DFT results

[PET-OMat-S (machine-learned potential)] Ge7Si5 (space group Cm), -2.4% (001) biaxial strain: volume = 21.5 Å³/atom
[PBEsol] GaAlB2N4 (space group Cm), -2% biaxial strain in the (100) plane: volume = 8.0 Å³/atom
[optB88-vdW] SrPbHf2O6 (space group P4/mmm): volume = 14.3 Å³/atom
[PBE] In3GaAlSb5 (space group Cm): volume = 33.8 Å³/atom
[PBEsol] IrSi (space group P213): volume = 13.2 Å³/atom [experimental value: IrSi (Pnma): volume = 13.99 Å³/atom (diffraction)]
[LDA] ZrSe2 (space group P-3m1): volume = 23.8 Å³/atom
[PBEsol] TaCo3 (space group R-3m), +3% uniaxial strain parallel to [0001]: volume = 11.7 Å³/atom [experimental value: unstrained TaCo3 (R-3m): volume = 12.21 Å³/atom (diffraction)]
[LDA] TiVCo2Si2 (space group P21/m): volume = 11.9 Å³/atom
[LDA] Y2O2Se (space group I4/mmm): volume = 16.7 Å³/atom
[LDA] ZnSnO2 (space group P4mm): volume = 16.1 Å³/atom
[PET-MAD-S 1.6 (machine-learned potential)] LiNO3 (space group R-3c), +1.5% uniaxial strain parallel to [11-20]: volume = 9.6 Å³/atom
[PET-MAD-S 1.6 (machine-learned potential)] TiGeO4 (space group Cmmm): volume = 9.9 Å³/atom
[PBEsol] R8 Si, -2% (0001) biaxial strain: volume = 17.6 Å³/atom [experimental value: unstrained Si (Fd-3m): volume = 20.02 Å³/atom (298 K, diffraction)]
[PBE] WMo3N4 (space group P-3m1), -1% (0001) biaxial strain: volume = 10.0 Å³/atom
[PBE] CsKF2 (space group P4/mmm): volume = 24.8 Å³/atom
[rev-vdW-DF2] SnSe (space group P4/nmm): volume = 27.5 Å³/atom [experimental value: SnSe (Fm-3m): volume = 27.27 Å³/atom (diffraction)]
[optB88-vdW] TiAlAs (space group Fdd2), +3.6% (001) biaxial strain: volume = 17.1 Å³/atom
[AM05+SOC] CsCl-type SiRu (space group Pm-3m): volume = 12.3 Å³/atom
[rev-vdW-DF2] NiAs-type AlP, at 2 GPa, starting from the NiAs-type structure: volume = 15.9 Å³/atom
[PBE] Ba2AsNbO6 (space group P4/mmm): volume = 14.5 Å³/atom
[rev-vdW-DF2] CoSBr (space group Pmmn): volume = 19.5 Å³/atom
[GFN1-xTB (tight binding)] Ge2SiC (space group R3m), at a pressure of 9 GPa: volume = 15.5 Å³/atom
[PBE+D3(BJ)] ReSTe (space group P-6m2): volume = 19.9 Å³/atom [experimental value: ReSTe (F-43m): volume = 21.19 Å³/atom (diffraction)]
[PBEsol] Ba3HfSn2S9 (space group Cmmm): volume = 24.8 Å³/atom
[PBEsol] Pt3PdGe2Si2 (space group Pm), +1.6% uniaxial strain parallel to [100]: volume = 15.6 Å³/atom
[LDA] K2AgI3 (space group P-3m1): volume = 34.0 Å³/atom [experimental value: K2AgI3 (Pnma): volume = 38.47 Å³/atom (diffraction)]
[PET-OMat-S (machine-learned potential)] IrHf2NbO8 (space group Cmm2), +1.2% uniaxial strain parallel to [100]: volume = 12.3 Å³/atom
[PBEsol] BaPbO3 (space group Imma), Imma input geometry: volume = 15.8 Å³/atom [experimental value: volume = 15.44 Å³/atom (diffraction)]
[PBEsol] Fe2PtPd (space group Pmmm): volume = 13.4 Å³/atom
[MACE-MPA-0 (machine-learned potential)] GeSiO4 (space group F-43m), at a pressure of 1.5 GPa: volume = 19.0 Å³/atom
[PBEsol] BiVO3 (space group P4mm): volume = 12.1 Å³/atom
[r2SCAN] MgZnSiO4 (space group Imma), +2.4% uniaxial strain parallel to [010]: volume = 9.6 Å³/atom